## monoclinic NaBi(SO4)2 (P21/m)
DFT-r2SCAN results
V/N: 13.2 Å^3/atom

## trigonal K3InV2O8 (P-3m1)
DFT-r2SCAN results
V/N: 15.5 Å^3/atom

## tetragonal MgPdCu2 (P4/mmm)
DFT-r2SCAN results
V/N: 13.5 Å^3/atom

## monoclinic Na2NbReO6 (P21/c)
DFT-r2SCAN results
V/N: 11.5 Å^3/atom

## tetragonal Fe5Al3B2 (P4/mbm)
DFT-r2SCAN results
V/N: 10.7 Å^3/atom

## La6ZnN2 (I4/mmm)
r²SCAN+rVV10 results
V/N: 26.1 Å^3/atom

## Tl2TiW3O12 (R-3m)
DFT-r2SCAN results
V/N: 14.9 Å^3/atom

## Dy2W3O12 (C2/c)
DFT-r2SCAN results
V/N: 13.4 Å^3/atom
measured: volume = 13.48 Å³/atom (diffraction)

## tetragonal Pd5ZnP (P4/mmm)
DFT-r2SCAN results
V/N: 14.7 Å^3/atom

## Ba3WO6 (Fm-3m)
DFT-r2SCAN results
V/N: 17.3 Å^3/atom

## monoclinic Y4CPS2 (P2/m)
DFT-r2SCAN results
V/N: 20.6 Å^3/atom

## cubic Tl3ScF6 (Fm-3m)
DFT-r2SCAN results
V/N: 19.5 Å^3/atom

## tetragonal VPd14Ga (P4/mmm)
DFT-r2SCAN results
V/N: 14.7 Å^3/atom

## tetragonal InGa4 (I4/mmm)
DFT-r2SCAN results
V/N: 20.4 Å^3/atom

## triclinic C10H9NO2Se (P-1)
r²SCAN+rVV10 results
V/N: 9.7 Å^3/atom
measured: volume = 10.50 Å³/atom (298 K, diffraction)

## CaTi2O4-type iron(II,III) oxide
r²SCAN+U results
V/N: 9.9 Å^3/atom
measured: Fe3O4 (Fd-3m): volume = 10.57 Å³/atom (diffraction)

## orthorhombic TiV5Mn6 (Cmmm)
DFT-r2SCAN results
V/N: 13.2 Å^3/atom

## monoclinic MgIn5Te8 (C2)
r²SCAN+rVV10 results
V/N: 36.0 Å^3/atom

## monoclinic C12H13Cl3O (P21)
r²SCAN+rVV10 results
V/N: 10.5 Å^3/atom

## monoclinic Rb2AuIBr6 (P21/c)
r²SCAN+rVV10 results
V/N: 35.4 Å^3/atom

## monoclinic SrCuScTe3 (P21/m)
r²SCAN+rVV10 results
V/N: 28.5 Å^3/atom

## orthorhombic CaCuMg14O16 (Pmmm)
r²SCAN+U results
V/N: 9.6 Å^3/atom

## monoclinic CuAlBr2Cl2 (C2)
r²SCAN+rVV10 results
V/N: 25.7 Å^3/atom

## monoclinic CuMg3Cl8 (C2/m)
r²SCAN+rVV10 results
V/N: 21.7 Å^3/atom